First-principles data

When V2Pt [Fmmm, orthorhombic] is calculated with r²SCAN, the mean atoms-in-molecules (AIM) basin volume for V is 12.0 Å³ and the mean atoms-in-molecules (AIM) basin volume for Pt is 18.2 Å³.
We ran r²SCAN on CaAu2Al2 [P4/nmm, tetragonal] and found that its closest Au–Al contact distance is 2.51 angstrom and its closest Ca–Au contact distance is 3.33 angstrom.
We ran r²SCAN on Ag3Cr2TiSe6 [C2/m, monoclinic] and found that its logarithmic volume derivative of the magnetic moment is 0.57 and its bulk modulus B is 48.2 GPa.
When Pu2HCl3 [C2/m] is calculated with r2SCAN+U, the average volume per atom is 25 Å³ per atom.
When Bi3B5O12 [Pnma, orthorhombic] is calculated with HSE06, the calculated smallest direct gap is 4.90 eV, the calculated fundamental gap including spin–orbit effects is 4.26 eV and the calculated lowest direct bandgap including spin-orbit interaction is 4.39 eV.
We ran r²SCAN on La3Pd4Al4 [I-43m, cubic] and found that its CIE 1976 lightness is 78, its redness (a*) is 1, its b* is 7 and its chroma (C*ab) is 7.
We ran r²SCAN on Mg2NiAu [P4/mmm, tetragonal] and found that its bare intraband plasma frequency ħω_p is 6.99 eV, its lowest bulk plasmon energy is 10.19 eV, its plasmonic quality factor −ε1/ε2 at 633 nm is 0.22, its solar absorptance αs (opaque) is 29 %, its luminous transmittance T_lum for a 10 nm thin film is 20 % and its bandwidth of hyperbolic dispersion is 0.00 eV.
When LaCo2AlC [Cmcm] is calculated with r²SCAN, the electric field gradient Vzz at La is -10.3 ×10²¹ V/m², the ηQ(La) is 0.07, the absolute value of the nuclear quadrupole coupling constant of lanthanum is 51.4 MHz, the maximum lanthanum nuclear quadrupole resonance (NQR) frequency is 11.0 MHz, the electric field gradient Vzz at Co is -3.05 ×10²¹ V/m² and the ηQ(Co) is 0.82.
We ran r2SCAN+rVV10 on Fr2Se3 [Cmc21, orthorhombic] and found that its hull distance is 0.0 meV per atom, its density ρ is 5.85 g/cm^3 and its formation energy per atom including spin-orbit coupling is -0.959 eV per atom.
We ran r2SCAN+U+rVV10 on AgCu2Br6 [C2/c, monoclinic] and found that its electric field gradient Vzz at Ag is -4.68 ×10²¹ V/m², its ηQ(Ag) is 0.10, its electric field gradient Vzz at Cu is -3.94 ×10²¹ V/m², its ηQ(Cu) is 0.45, its absolute value of the nuclear quadrupole coupling constant of copper is 21.0 MHz and its maximum copper nuclear quadrupole resonance (NQR) frequency is 10.8 MHz.
We ran r²SCAN on TaSi2 [I4/mmm, tetragonal] and found that its average volume per atom is 14 Å³ per atom. Experiment gives TaSi2 (P6422) a volume of 14.47 Å³/atom (diffraction).
We ran HSE06 on CaMnO3 [Cmcm, orthorhombic] and found that its calculated smallest direct gap is 2.01 eV. Measurements on CaMnO3 (Pnma) find an optical gap of 1.55 eV (at room temperature, from the onset of optical conductivity).
We ran r²SCAN on CaLa4Co [P21/m, monoclinic] and found that its average Ca Bader charge is 0.86 e, its average La Bader charge is 0.20 e and its average Co Bader charge is -1.66 e.
When Ba3SeF3 [R-3, rhombohedral] is calculated with r2SCAN+rVV10, the elastic stiffness C11 is 67.5 GPa, the elastic stiffness C12 is 27.2 GPa, the elastic stiffness C13 is 28.0 GPa, the elastic stiffness C33 is 71.5 GPa, the elastic stiffness C44 is 23.0 GPa and the elastic stiffness C14 is 0.1 GPa.
When V2Mo2Al [C2/m, monoclinic] is calculated with r²SCAN, the average V Bader charge is 0.44 e, the average Mo Bader charge is -0.51 e and the average Al Bader charge is 0.14 e.
We ran r²SCAN on TiMn5Co6 [Immm, orthorhombic] and found that its ħω_p is 3.15 eV, its root-mean-square Fermi velocity is 2.62 ×10⁵ m/s, its product of resistivity and mean free path is 15.6 ×10⁻¹⁶ Ω m², its minimum plasma frequency is 2.92 eV, its plasma frequency along the direction where it is highest is 3.36 eV and its ρλ product along the best axis is 13.9 ×10⁻¹⁶ Ω m².
We ran r²SCAN on MgZrPtAu [F-43m, cubic] and found that its optical absorption per unit volume of a small spherical particle in water between 400 and 700 nm is 24 μm²/μm³ and its optical absorption per unit volume of a small spherical particle in water between 700 and 1350 nm is 6.9 μm²/μm³.
We ran r²SCAN on Y2Sc [C2/m, monoclinic] and found that its largest sphere-integrated spin magnetic moment is 0.30 Bohr magnetons.
When BaAg5Al7 [Imm2, orthorhombic] is calculated with r²SCAN, the ε2 at 0.5 eV excluding the intraband (Drude) term is 57, the ε2 at 0.75 eV excluding the intraband (Drude) term is 50, the ε2 at 1 eV excluding the intraband (Drude) term is 50, the ε2 at 1.25 eV excluding the intraband (Drude) term is 39, the ε2 at 1.5 eV excluding the intraband (Drude) term is 37 and the ε2 at 2 eV excluding the intraband (Drude) term is 29.
When Ta2NiS4 [P-3m1, trigonal] is calculated with r2SCAN+rVV10, the largest sphere-integrated spin magnetic moment is 0.88 Bohr magnetons.
We ran r²SCAN on YSc2InC [P4/mmm, tetragonal] and found that its solar absorptance αs (opaque) is 53 %, its luminous transmittance T_lum for a 10 nm thin film is 21 %, its bandwidth of hyperbolic dispersion is 0.00 eV and its mean imaginary dielectric constant ε₂ due to interband transitions at wavelengths of 800 to 2500 nm is 16.
When Sr4ThN4 [C2/m, monoclinic] is calculated with r²SCAN, the ΔHf is -1.0 eV per atom.
When Ba6Ca2Ru3TaO18 [Cm, monoclinic] is calculated with r²SCAN, the electron effective mass is 4.00 mₑ.
When ScPdAs [P63mc, hexagonal] is calculated with r²SCAN, the Sc 3d orbital occupancy per atom is 1.8, the occupied Sc 3d band centre relative to EF is -3.14 eV, the Pd 4d orbital occupancy per atom is 9.2, the occupied Pd 4d band centre relative to EF is -4.13 eV, the As 4s orbital occupancy per atom is 1.6 and the occupied As 4s band centre relative to EF is -12.40 eV.
When KMnPO4 [P-1, triclinic] is calculated with HSE06, the calculated smallest direct gap is 4.76 eV.
When BaLa2Co3O9 [P-3, trigonal] is calculated with r2SCAN+U, the Fermi-level density of states is 0.083 per eV per atom.
When Ba2BiO4 [I4/mmm, tetragonal] is calculated with r²SCAN, the absolute value of the nuclear quadrupole coupling constant of bismuth is 113 MHz and the maximum bismuth nuclear quadrupole resonance (NQR) frequency is 18.8 MHz.
When Hf8Pd3Cu [P4/mmm] is calculated with r²SCAN, the orbital-resolved DOS at EF for Hf 5d (eV⁻¹ per Hf atom) is 0.61, the orbital-resolved DOS at EF for Pd 4d (eV⁻¹ per Pd atom) is 0.25 and the orbital-resolved DOS at EF for Cu 3d (eV⁻¹ per Cu atom) is 0.11.
We ran r2SCAN+rVV10 shifted to the HSE06 gap on C16H22Cl2N2O6PdS2 [P-1, triclinic] and found that its static refractive index n(0) is 1.75, its clamped-ion dielectric permittivity ε(∞) is 3.05, its 589 nm refractive index is 1.79, its Δn(λ → ∞) is 0.241, its birefringence Δn at 589 nm is 0.264 and its Abbe value is 25.
We ran r²SCAN on CuAuGa [I4mm, tetragonal] and found that its bandwidth of hyperbolic dispersion is 0.00 eV and its mean imaginary dielectric constant ε₂ due to interband transitions at wavelengths of 800 to 2500 nm is 36.
When Tl2Po3 [C2/c, monoclinic] is calculated with r2SCAN+rVV10, the mean atoms-in-molecules (AIM) basin volume for Tl is 31.6 Å³ and the mean atoms-in-molecules (AIM) basin volume for Po is 38.6 Å³.
When KBe2(BO3)F2 [R32] is calculated with r2SCAN shifted to the HSE06 gap, the photon energy at which the direct absorption coefficient reaches 1 μm⁻¹ is 8.76 eV, the calculated absorption threshold measured from the band-gap energy is 0.63 eV, the photon energy at which the direct absorption coefficient reaches 10 μm⁻¹ is 9.95 eV, the α_dir(589 nm) is 0.00 per μm and the ideal solar conversion efficiency of a 0.5 micron thick PV cell without phonon-assisted absorption is 0.0 %.